CdHg3S3Te (space group P3m1) / PET-OMAD-S (machine-learned potential) / elastic constant C44 11.05 GPa / Poisson's ratio (Hill average) 0.385 / longitudinal speed of sound in a polycrystal 3.114 km/s / transverse speed of sound in a polycrystal 1.344 km/s / elastic Debye temperature 150.2 K
Ba2MnHgS4 (barium manganese mercury sulfide) (space group P4/mmm), FM state / HSE03 / magnetic moment 0.6 μB per atom
spinel Zr3N4 / PBE / shear modulus (Hill average) 84.92 GPa / Young's modulus (Hill average) 223.7 GPa / elastic constant C11 288.3 GPa / elastic constant C12 161.9 GPa / elastic constant C44 103.5 GPa; vs measured: Zr3N4 (Pnma): Young's modulus = 171.5 GPa (film, mean of five paired hardness and modulus readings)
Sn2SeTe (space group R-3m) / PBEsol / density 6.479 g/cm³ / mean distance to the nearest neighbour 3.020 Å / lattice constant a 4.324 Å / lattice constant c 21.08 Å / mean distance from the Sn site to its 6 nearest neighbours 3.054 Å
HfTaCN (space group P3m1) / PBEsol / volume 11 Å³ per atom
Ge3Si3N8 (space group R3), -3.6% (0001) biaxial strain / PBE+D3(BJ) / calculated band gap 3.2 eV
Hf3Ni2Si3 (hafnium nickel silicide) (space group Cmcm), +1.5% (001) biaxial strain / PET-OMat-S (machine-learned potential) / energy relative to the unstrained cell 6.500 meV/atom / mean in-plane stress, positive in tension 4.441 GPa
LiInSeTe (space group I212121), +1.5% biaxial strain in the (001) plane / AM05 / hole mass (harmonic mean over directions) 0.397 m_e / energy relative to the unstrained cell 1.403 meV/atom / mean in-plane stress, positive in tension 0.415 GPa
YbC6 (ytterbium carbide) (space group P6_3/mmc), -1.5% (0001) biaxial strain / PBE+D4 / density of states within about 0.4 eV of the Fermi level 0.197 states/eV per atom / energy relative to the unstrained cell 12.71 meV/atom / mean in-plane stress, positive in tension -13.65 GPa
MoAs (molybdenum arsenide) (space group I4_1md), +0.5% (001) biaxial strain / r2SCAN+rVV10 / density of states within about 0.2 eV of the Fermi level 0.633 states/eV per atom / mean Fermi velocity 3.772 10⁵ m/s
NiAs-type NiSe / PET-OMat-S (machine-learned potential) / volume 15 Å³ per atom; vs measured: volume = 15.51 Å³/atom (diffraction)
Ge2Si (space group I4/mmm) / PBEsol / mean Fermi velocity 11.18 10⁵ m/s
3C-SiC (space group F-43m) / r2SCAN+D4 / volume 10 Å³ per atom; vs measured: volume = 10.35 Å³/atom (diffraction)
zinc-blende AlAs, +2.25% [110]/[001] shear strain / HSE06@PBE / calculated band gap 2.0 eV; vs measured: unstrained AlAs (cubic, F-43m): band gap = 2.16 eV (indirect)
intermetallic FeCo2Pt (space group P-6m2) / PET-OMat-S (machine-learned potential) / formation energy 0.0 eV per atom
ScVPSb (space group P63mc) / SCAN / calculated band gap 0.0 eV